DFT results

| Compound | Symmetry | Case | experiment | Functional | Remark | Result |
|---|---|---|---|---|---|---|
| SiS2 | I-42d | at 6 GPa | - | TASK | - | calculated lowest direct band-gap energy E_dir 3.529 eV |
| AgPt4Zn3 | I4/mmm | - | - | MACE-MPA-0 (machine-learned potential) | - | Hill shear modulus 56.97 GPa; VRH Young's modulus 152.7 GPa; C11 219.3 GPa; C12 135.9 GPa; C13 131.8 GPa; C33 197.2 GPa |
| Rb4HfTe4 | I-42m | - | - | MS-PBEl | - | hole effective mass (harmonic mean over directions) 2.634 m_0 |
| Pd3Ag2 | P4/mmm | under biaxial strain of +1% in the (001) plane | - | PBEsol | - | electronic density of states near the Fermi level (within about 0.2 eV) 0.845 states/eV per atom; strain energy 1.457 meV/atom; avg. in-plane stress (+ = tension) 1.264 GPa |
| NaLi2AcP2 | P-3m1 | - | - | PET-OMat-S (machine-learned potential) | without LO-TO splitting | maximum zone-center phonon frequency (no LO-TO splitting) 363 cm^-1 |
| CaAu4Bi4 | I4/m | - | - | LDA | - | electronic density of states near the Fermi level (within about 0.2 eV) 0.395 states/eV per atom |
| TaTi3Bi2P2 | P3m1 | - | - | PBEsol | - | C33 185.6 GPa; C44 107.5 GPa; ν_VRH 0.256; longitudinal sound speed in the polycrystalline material 4.887 km/s; transverse sound velocity v_t of the polycrystalline aggregate 2.799 km/s; θ_D from elastic constants 350.5 K |
| AlBN2 | P-4m2 | +3% biaxial strain in the (110) plane | - | LDA | - | hole effective mass (harmonic mean over directions) 0.797 m_0; strain energy 20.41 meV/atom; avg. in-plane stress (+ = tension) 13.61 GPa |
| NiPd2Sn4 | Cm | -1.5% biaxial strain in the (010) plane | - | PBEsol | - | V/N 19.1 Å3/atom |
| NaSbTe2 | P1 | P1-type order, 58% pairs of dissimilar atoms | NaSbTe2 (cubic, Fm-3m): density 5.24 g/cm³ (calculated from lattice parameters; quenched, metastable) | HSE06 | - | crystal density 5.096 g/cc; ⟨d_NN⟩ 2.923 Å; cell length a 7.680 Å; b-axis length 7.990 Å; cell length c 9.026 Å |
| Sr2PtLi | R3m | - | - | optB86b-vdW | - | calculated E_g 0.00 eV |
| CO2 | Pbcn | pressure: 2 GPa | CO2 (Pa-3) at ambient pressure: volume 14.82 Å³/atom (150 K, diffraction) | LDA | - | V/N 10.8 Å3/atom |
| NaSc2SbO6 | R3 | - | - | r2SCAN | - | V/N 12.1 Å3/atom |
| PbNbS3 | Pm-3m | - | - | HSE06 | doubtful: it includes the strain energy of another functional's geometry | formation energy per atom -0.62 eV/atom |
| C12H12N2Te2 | P-1 | - | - | PET-OMat-S+D3(BJ) (machine-learned potential) | - | min. optical phonon freq. at Γ (imag. as negative) 51.30 cm^-1 |
| Cu4Si | I4/m | - | - | HSE06 | without LO-TO splitting | maximum zone-center phonon frequency (no LO-TO splitting) 260 cm^-1 |
| TaTi2W3Al2 | C2 | - | - | EAM (force field) | - | V/N 17.4 Å3/atom |
| HfZrPtCo | F-43m | - | - | MS0 | - | total magnetic moment per atom 0.33 μB/atom |
| Cs3H2F | Cmmm | - | - | HSE06 | - | V/N 30.6 Å3/atom |
| SrYAuSe3 | Cmcm | - | - | PET-OMAD-S (machine-learned potential) | without LO-TO splitting | maximum zone-center phonon frequency (no LO-TO splitting) 188 cm^-1 |
| Fe | Fm-3m | +3.6% shear strain between [001] and [110] | - | EAM (force field) | - | strain energy 3.501 meV/atom; shear stress component 2.648 GPa |
| Mn6FeGaO2 | Fm-3m | using the Mn6FeGaN2 cell parameters | - | r2SCAN | - | calculated E_g 0.00 eV |
| Cr3Fe | Pm-3n | - | - | HSEsol | doubtful | bulk modulus K 322 GPa |
| Sr4GeTeSe4 | I4/m | - | - | r2SCAN | - | formation energy per atom -1.81 eV/atom |